Task: estimate the mBEEF result for the F_O defect in tetragonal BaIn2O4 in I4_1/amd (1 in every 16 substituted).
Answer: calculated widest gap near the Fermi level 2.033 eV and calculated gap between filled and empty levels 0.000 eV
Measurements on undoped BaIn2O4 (monoclinic, P21/c) find a band gap of 2.8 eV (powder, diffuse reflectance).

Task: estimate the r2SCAN meta-GGA result for KRb2Ag3O6 in P2/m.
Answer: volume 16.8 Å³ per atom

Q: What does AM05 give for the V_Ag^× defect (next to 9 Ag, 2 Ca and 1 Zn) in triclinic CaAg11Zn in P-1 (relative to the pure elements, supercell of 26 atoms) (remark: doubtful: it includes the strain energy of another functional's geometry)?
A: The formation energy is 1.32 eV.

Task: estimate the vdW-DF result for VRh in Cmmm.
Answer: calculated band gap 0.00 eV

Q: What does PET-OMAD-S+D3(BJ) (machine-learned potential) give for trigonal Li2PdI6 in P-31m?
A: The bulk modulus is 21 GPa.

Task: estimate the DD-RSH-CAM result for monoclinic ordered In0.5Ga0.5NbO4 in P2.
Answer: calculated band gap 5.66 eV

Task: estimate the DD-RSH-CAM result for orthorhombic Ba4Ti3O10 in Fmm2.
Answer: calculated widest gap near the Fermi level 5.048 eV and calculated gap between filled and empty levels 5.048 eV

Task: estimate the DFT (PBEsol) result for monoclinic ordered Ba0.5Sr0.25Ca0.25Te in P2/m.
Answer: elastic Debye temperature 196.5 K